Compound  Space group  Theory  Atomic volume [Å3/atom]  experimental value
rock-salt NaCl  Fm-3m  r2SCAN  21.9  volume = 22.42 Å³/atom (295 K, diffraction)
ordered Mg0.5Hg0.5S  P-4m2  PBEsol  23.9  -